Computed values

Q: What does r2SCAN give for MnCo2Ir [P4/nmm]?
A: The volume is 12.6 Å³/atom.

Q: What does r2SCAN+rVV10 give for Na2NbSe3 [P-31m]?
A: The volume is 22.6 Å³/atom.

Q: What does r2SCAN give for PbZn2O4 [Imma]?
A: The volume is 12.3 Å³/atom.

Q: What does r2SCAN give for Zn3InGaN4 [Pca21]?
A: The volume is 12.4 Å³/atom.

Q: What does rev-vdW-DF2 give for YInTeSe [R3m]?
A: The volume is 30.8 Å³/atom.

Task: estimate the r2SCAN result for MoCu3 [Pbcm].
Answer: volume 12.6 Å³/atom

Q: What does r2SCAN+rVV10 give for AgCu2PO4 [P-1]?
A: The volume is 11.8 Å³/atom.

Task: estimate the r2SCAN result for Cr2(CN2)3 [R-3c].
Answer: volume 11.1 Å³/atom

Q: What does r2SCAN give for DyMnCo4 [P63mc]?
A: The volume is 13.9 Å³/atom.

Task: estimate the r2SCAN result for Mn6Fe [I4/mmm].
Answer: volume 14.0 Å³/atom

Task: estimate the r2SCAN result for Cu4HfO4 [P4122].
Answer: volume 12.7 Å³/atom

Task: estimate the r2SCAN+U result for Zn2Fe7O12 [C2/m].
Answer: volume 10.7 Å³/atom

Task: estimate the HSE06 result for K2Ag4CdF16 [P422].
Answer: volume 16.2 Å³/atom

Task: estimate the r2SCAN result for Na2NiCoO4 [Imma].
Answer: volume 9.4 Å³/atom

Q: What does r2SCAN give for NbVMn4 [F-43m] (ISPIN = 1)?
A: The volume is 12.2 Å³/atom.

Task: estimate the r2SCAN+rVV10 result for CoTi2Te5 [P-3m1].
Answer: volume 25.6 Å³/atom

Task: estimate the r2SCAN+U result for LiMnF4 [I41md].
Answer: volume 11.1 Å³/atom

Q: What does r2SCAN give for Cu3HfO5 [P21/c]?
A: The volume is 11.0 Å³/atom.

Task: estimate the r2SCAN+U result for FeO [Immm].
Answer: volume 10.2 Å³/atom
Experimentally, FeO (R-3m) has a volume of 10.05 Å³/atom (10 K, diffraction).

Q: What does r2SCAN give for FeCoAu2 [I4/mmm]?
A: The volume is 14.8 Å³/atom.

Task: estimate the r2SCAN result for Co12Pt4N3 [I4/mmm].
Answer: volume 11.1 Å³/atom

Task: estimate the r2SCAN+rVV10 result for Mn3RuGaSb5 [R3m].
Answer: volume 22.5 Å³/atom

Q: What does r2SCAN+rVV10 give for Nb3MnP4 [P-6m2]?
A: The volume is 15.4 Å³/atom.

Task: estimate the r2SCAN+rVV10 result for SnMoN [Pnma].
Answer: volume 15.2 Å³/atom

Q: What does r2SCAN+rVV10 give for Y2Mn2Te5 [Cm]?
A: The volume is 33.0 Å³/atom.

Q: What does r2SCAN+rVV10 give for Li2BaTe2 [Pnma]?
A: The volume is 29.0 Å³/atom.

Q: What does r2SCAN give for SrMg2Ge [P42/mmc]?
A: The volume is 29.4 Å³/atom.

Q: What does r2SCAN+rVV10 give for Mg3NiSb [Pnma]?
A: The volume is 20.0 Å³/atom.

Q: What does r2SCAN give for Cs3Ba2Be3F13 [P63/m]?
A: The volume is 17.2 Å³/atom.

Task: estimate the r2SCAN+U+rVV10 result for TiNb2O6 [P42/mnm].
Answer: volume 11.3 Å³/atom

Task: estimate the r2SCAN+rVV10 result for K4Mo2O5(O2)3 [P1] (ISPIN = 1).
Answer: volume 15.5 Å³/atom

Q: What does r2SCAN+U give for CaFeVO4 [P21/c]?
A: The volume is 10.6 Å³/atom.